[HSE06@PBE] InNaS2 (space group I-42d): calculated bandgap = 3.0 eV; vs experiment: InNaS2 (R-3m): band gap = 2.3 eV
[GGA-PBE] WTaS2Se2, nanosheet: density of states N(E) averaged over approximately E_F ± 0.2 eV = 0.475 states/eV per atom
[PBE0@PBE] ZrPb2GeO6 (space group Amm2): calculated lowest direct bandgap = 4.387 eV
[GGA-PBEsol] Sn4Pt (space group Ccce): density of states N(E) averaged over approximately E_F ± 0.4 eV = 0.347 states/eV per atom
[r²SCAN] NiAgCo6 (space group P-6m2): ΔH_f = 0.2 eV/atom
[PBE+D3(BJ)] copper indium oxide (CuInO2) (space group P4mm): density of states N(E) averaged over approximately E_F ± 0.2 eV = 0.301 states/eV per atom, avg. Fermi velocity v_F = 5.553 10⁵ m/s
[GGA-PBEsol] fluorite-type tin dioxide (remark: doubtful): avg. NN distance r_NN = 2.205 angstrom, lattice constant a = 5.092 angstrom, average of the 8 shortest interatomic distances from the Sn site = 2.205 angstrom
[GGA-PBE] TiSnN2 (space group R-3m), at 15 GPa (remark: doubtful): density of states N(E) averaged over approximately E_F ± 0.2 eV = 0.164 states/eV per atom
[r²SCAN] MgZn3O4 (space group P3m1): calculated bandgap = 1.5 eV; vs experiment: MgZn3O4 (alloy, P63mc): band gap = 3.83 eV (film, optical absorption)
[r²SCAN] β′-molybdenum(VI) oxide, (001) plane strained biaxially by +1%, remaining dimensions unchanged: energy difference ΔE with respect to the unstrained lattice = 1.096 meV per atom, half-trace of the in-plane stress tensor (compression negative) = 1.141 GPa
[PBE+U] Fe5Li2Na6O10 (space group Cm): volume per atom = 14 A^3/atom
[GGA-PBEsol] Zn2CdMgO4 (space group Pm): volume per atom = 13 A^3/atom
[SevenNet-l3i5 (machine-learned potential)] Al3InMg2O8 (space group R-3m), biaxial ε_∥ = -1.5%, (10-10) plane: volume per atom = 10 A^3/atom
[PET-OMat-S+D3(BJ) (machine-learned potential)] Bi2OS2 (space group P4/nmm): volume per atom = 22 A^3/atom
[GGA-PBEsol] zinc-blende gallium antimonide (space group F-43m), [001] axis strained uniaxially by +1.6%: volume per atom = 29 A^3/atom
[GFN1-xTB (tight binding)] ordered MoS1.5Se0.5 (space group P-3m1) (remark: doubtful: it relaxed to a cell whose proportions differ from the given one's by over 8%): volume per atom = 18 A^3/atom
[SevenNet-l3i5 (machine-learned potential)] Ni2Sr2O5 (space group P4/mmm): G_VRH = 45.49 GPa, polycrystalline Young's modulus (Hill) = 117.4 GPa, C11 = 188.0 GPa, C12 = 50.42 GPa, C13 = 54.86 GPa, C33 = 147.6 GPa
[GGA-PBEsol] MnNi (space group P4/mmm), [001] axis strained uniaxially by -1.5% (remark: doubtful): density of states N(E) averaged over approximately E_F ± 0.4 eV = 0.930 states/eV per atom
[GGA-PBE] CdCuPb2O4 (space group P4/mmm): lattice constant a = 3.858 angstrom, unit-cell parameter c = 9.244 angstrom, volumetric mass density = 7.896 g/cm³, avg. NN distance r_NN = 2.124 angstrom
[GGA-PBE] Sn6Cu5Co (space group P-3m1), [1-100] axis strained uniaxially by -1%: volume per atom = 19 A^3/atom
[LDA] Bi2Zn3S2Cl8 (space group C2/m): ΔH_f = -1.2 eV/atom
[GGA-PBEsol] AlPtMo6 (space group P-4m2): density of states N(E) averaged over approximately E_F ± 0.4 eV = 0.739 states/eV per atom
[LAK] fcc ruthenium: bulk modulus K = 280 GPa; vs experiment: Ru (hcp, P63/mmc): bulk modulus = 320.8 GPa
[GGA-PBE] CdNi2Ru (space group Fm-3m): density of states N(E) averaged over approximately E_F ± 0.2 eV = 1.373 states/eV per atom, avg. Fermi velocity v_F = 1.735 10⁵ m/s, near-E_F spin polarization = -56.55 %, largest single-site spin moment (m_max) = 1.331 Bohr magnetons